{"formula": "In3Ga5P8", "sg": "Cm", "case": "P_Ga× (site 2 of 5), 48-site supercell, all Δμ = 0 relative to the elemental phases", "xc": "r2SCAN+SOC", "remark": "doubtful: it includes the strain energy of another functional's geometry", "defect formation enthalpy ΔHf [eV]": 3.02}
{"formula": "Ba2Zn4In3Sn", "sg": "P-4m2", "case": "Al_Zn (site 2 of 3), 1 in every 16 substituted", "xc": "DFT (PBEsol)", "DOS near EF (about ±0.4 eV) [states/eV per atom]": 0.408}
{"formula": "Mg5RhHg", "sg": "C2/m", "xc": "DFT (r2SCAN)", "volume [Å³/atom]": 20.1}
{"formula": "KVCl6", "sg": "F-43m", "case": "Vac_K×, supercell of 32 atoms", "xc": "DFT (r2SCAN)", "average nearest-neighbor outward relaxation at the defect site [angstrom]": -0.010, "maximum host-atom displacement [angstrom]": 0.111}
{"formula": "TlAu3O6", "sg": "C2/m", "xc": "r2SCAN+D3(BJ)", "electron effective mass m* [m_e]": 1.52}
{"formula": "Au6CuSn12", "sg": "R-3", "xc": "DFT (r2SCAN)", "formation energy [eV/atom]": -0.04}
{"formula": "C4N2H12Cl", "sg": "P21/c", "xc": "DFT (r2SCAN)", "arithmetic mean of the Voigt and Reuss shear moduli [GPa]": 6.04, "Young's modulus (Voigt–Reuss–Hill average) [GPa]": 15.66, "Voigt-Reuss-Hill Poisson ratio ν_VRH": 0.296, "longitudinal sound velocity vl (polycrystalline) [km/s]": 4.066, "transverse elastic wave velocity in the polycrystal [km/s]": 2.189, "elastic Debye temperature θD [K]": 355.5}
{"formula": "WMo9Ge4Si2", "sg": "P1", "case": "Sn substituting for Si (next to 10 Mo), 1 in 4", "xc": "optB88-vdW", "remark": "doubtful: it includes the strain energy of another functional's geometry", "substitution energy E_sub [eV]": 2.10}
{"formula": "PbMnBr4", "sg": "P2/m", "case": "2D sheet, 1 monolayer", "xc": "HSE06+D3", "largest single-site spin moment (m_max) [Bohr magnetons]": 4.582}
{"formula": "KSnSb", "sg": "P63mc", "case": "Sb_i×, supercell of 24 atoms", "xc": "DFT (r2SCAN)", "maximum host-atom displacement [angstrom]": 1.563}
{"formula": "CaCu2In", "sg": "Pmma", "xc": "DFT (r2SCAN)", "formation energy [eV/atom]": -0.28}
{"formula": "HfTiV2Ge2", "sg": "Cmcm", "xc": "DFT (r2SCAN)", "formation energy [eV/atom]": -0.65}
{"formula": "Pt3RhAl4", "sg": "Im-3m", "xc": "RPA@r2SCAN", "remark": "doubtful: the cell and its end members may not have kept one structure", "enthalpy of mixing ΔH_mix from the Pm-3m end members RhAl and PtAl [meV atom⁻¹]": 23.02}
{"formula": "indium(II) sulfide (InS)", "case": "Sn_In in a sheet, 1 in every 18 substituted", "xc": "TM", "remark": "doubtful: it includes the strain energy of another functional's geometry", "substitution energy E_sub [eV]": 1.31}
{"formula": "Sc5InAl2", "sg": "I4/mcm", "case": "Ti substituting for Sc (6-fold site), 1 in 20", "xc": "DFT (r2SCAN)", "substitution energy E_sub [eV]": 0.61}
{"formula": "Ag2Te3", "sg": "Immm", "case": "(010) surface, t_film = 4.3 Å", "xc": "r2SCAN+D3(BJ)", "γ_surf [J/m2]": 0.66}
{"formula": "Cu2CdO4", "sg": "I41/a", "case": "S_O, 1 in every 16 substituted", "xc": "DSH", "computed largest energy gap near the Fermi level [eV]": 1.760, "computed HOMO-LUMO gap [eV]": 1.760}
{"formula": "GaIn4P2Sb3", "sg": "Cm", "xc": "DFT (r2SCAN)", "volume [Å³/atom]": 30.1}
{"formula": "La2CrAl3", "sg": "P63/mmc", "xc": "MACE-MPA-0 (machine-learned potential)", "lowest Γ-point phonon frequency excluding acoustic modes (imaginary reported as negative) [1/cm]": 74.59}
{"formula": "SnGe2STe2", "sg": "Pm", "case": "N_S (next to 4 Ge and 2 Sn), 1 in every 4 substituted", "xc": "DFT (r2SCAN)", "a-axis length [angstrom]": 7.454, "b [angstrom]": 4.042, "lattice parameter c [angstrom]": 11.09, "mean distance between the dopant and its 6 nearest neighbours [angstrom]": 2.775, "per-atom volume change ΔV/V0 [%]": -2.542}
{"formula": "WIr2Al", "sg": "P4/mmm", "xc": "PET-MAD-S 1.6 (machine-learned potential)", "lowest Γ-point phonon frequency excluding acoustic modes (imaginary reported as negative) [1/cm]": 100.2}
{"formula": "Fe3Ir", "sg": "Pmmn", "case": "(100) surface, t_film = 6.0 Å", "xc": "HISS", "magnetic moment [μ_B/atom]": 2.57}
{"formula": "potassium hexafluoroarsenate(V) (KAsF6)", "sg": "C2/m", "measured": "KAsF6 (R-3): highest zone-centre phonon 703 cm⁻¹ (powder, infrared absorption)", "xc": "DFT (PBEsol)", "remark": "without LO-TO splitting", "highest optical phonon frequency at Γ [1/cm]": 670}
{"formula": "yttrium selenide fluoride (YSeF)", "sg": "P-6m2", "case": "La_Y, 1 in every 8 substituted", "xc": "hybrid DFT (HSE06)", "computed largest energy gap near the Fermi level [eV]": 2.292, "computed HOMO-LUMO gap [eV]": 2.292}